crystal; space group; method; result; experimental value
Gd2O3; Ia-3, cubic; LAK; magnetic moment 0.00 μ_B/atom; -
TlAgTe2; I-4m2, tetragonal; GGA-PBEsol; E_form -0.01 eV/atom; formation enthalpy = -71.51 kJ/mol, or -0.1853 eV/atom (298 K, EMF)